{"formula": "CdI2-type nickel dioxide", "case": "cobalt-on-nickel substitution, (0001)-oriented, in-plane biaxial strain of -0.5%, 1 of 9 sites doped", "xc": "PBE+D3(BJ)", "cell length a [Å]": 2.804, "c-axis lattice parameter [Å]": 4.387, "doped-site bond distance d_avg, averaged over the 6 nearest neighbours [Å]": 1.869, "lattice volume change on a per-atom basis [%]": -0.485}
{"formula": "hcp cobalt", "xc": "LDA", "electronic DOS in a window of about ±0.2 eV centered on the Fermi energy [states/eV per atom]": 0.919, "average Fermi velocity [10⁵ m/s]": 3.286, "spin polarization ratio near the Fermi energy [%]": -60.15, "maximum site-projected spin moment [μB]": 1.548, "lab value": "ordered moment = 1.71 μB (powder, for Co)"}
{"formula": "theta-alumina (001) surface", "sg": "C2/m, monoclinic", "case": "16.5 Å thick film", "xc": "GGA-PBE", "surface energy γ [J/m^2]": 1.4, "lab value": "Al2O3 (phase not stated): mean surface energy = 0.905 J/m² (polycrystal)"}
{"formula": "L12 LaPd3", "sg": "Pm-3m", "case": "(111) surface, 9.8 Å film", "xc": "r²SCAN", "electronic DOS in a window of about ±0.2 eV centered on the Fermi energy [states/eV per atom]": 0.307}